{"formula": "AlTaP2Cl2", "sg": "P2/m", "xc": "PBEsol", "volume [Å³ per atom]": 18.3}
{"formula": "hexagonal WNbS₄", "sg": "P6̄m2", "case": "+1% biaxial strain in the (0001) plane, other dimensions held", "xc": "PBE+D3(BJ)", "density of states within about 0.2 eV of the Fermi level [states/eV per atom]": 0.435, "energy relative to the unstrained cell [meV/atom]": 2.990, "mean in-plane stress, positive in tension [GPa]": 2.634}
{"formula": "In5P3As2", "sg": "R3m", "xc": "PBEsol", "formation energy [eV per atom]": -0.19}
{"formula": "rock-salt AlN", "case": "+2% biaxial strain in the (111) plane, other dimensions held", "xc": "r2SCAN", "energy relative to the unstrained cell [meV/atom]": 15.31, "mean in-plane stress, positive in tension [GPa]": 14.30}
{"formula": "trigonal CSi₅", "sg": "P3m1", "xc": "RPBE", "formation energy [eV per atom]": 0.27}
{"formula": "orthorhombic TaBiPb₂O₆", "sg": "Pmm2", "xc": "rVV10", "electron effective mass [electron masses]": 0.53}
{"formula": "trigonal HgCdTe₂", "sg": "P3m1", "case": "-2% biaxial strain in the (0001) plane", "xc": "PBEsol", "remark": "without LO-TO splitting", "highest zone-center phonon [cm⁻¹]": 149}
{"formula": "orthorhombic Zr₂HfGeO₈", "sg": "Imm2", "xc": "PBE", "volume [Å³ per atom]": 12.2}
{"formula": "B2 ZnAu", "sg": "Pm3̄m", "xc": "PET-OMat-S (machine-learned potential)", "volume [Å³ per atom]": 16.2, "measured": "volume 15.58 Å³/atom (diffraction)"}
{"formula": "hexagonal SnSrNa₂O₄", "sg": "P6̄m2", "case": "-1.6% uniaxial strain along [0001]", "xc": "PBE", "volume [Å³ per atom]": 16.4}
{"formula": "tetragonal NiFeO₂", "sg": "P4/mmm", "case": "-2.25% biaxial strain in the (001) plane, other dimensions held", "xc": "r2SCAN+rVV10", "density of states within about 0.2 eV of the Fermi level [states/eV per atom]": 0.635, "mean Fermi velocity [10⁵ m/s]": 1.528, "spin polarisation near the Fermi level [%]": -100, "largest spin moment on one atom [μB]": 3.785}
{"formula": "monoclinic Ni₃CoSi₂", "sg": "P2₁/m", "case": "+1.2% biaxial strain in the (001) plane", "xc": "LDA", "density of states within about 0.4 eV of the Fermi level [states/eV per atom]": 0.502, "energy relative to the unstrained cell [meV/atom]": 3.367, "mean in-plane stress, positive in tension [GPa]": 4.202}
{"formula": "TaNbVN3", "sg": "Amm2", "xc": "WC", "remark": "doubtful: it includes the strain energy of another functional's geometry", "formation energy [eV per atom]": -1.27}
{"formula": "CdF2", "case": "sheet, +2% biaxial strain in its plane", "xc": "LDA", "electron affinity [eV]": 5.02}
{"formula": "orthorhombic ZnCdO₂", "sg": "Pmc2₁", "xc": "PBEsol", "volume [Å³ per atom]": 13.9}
{"formula": "MgCuO2", "sg": "Pmn21", "xc": "PBE+U", "largest spin moment on one atom [μB]": 0.815}